Calculated properties

When NiB (Pnma) is calculated with GGA-PBEsol, the resistivity ρ at 300 K is 15 μΩ cm. In the lab, NiB (Cmcm) shows a resistivity of 50 μΩ cm (295 K). We ran r²SCAN on Ti₂Al (Immm) and found that its resistivity ρ at 300 K is 25 μΩ cm. We ran r²SCAN on Y2ZnSi2 (Immm) and found that its resistivity ρ at 300 K is 41 μΩ cm. When TaW₃B₄ (Pmm2) is calculated with r²SCAN, the resistivity ρ at 300 K is 13 μΩ cm.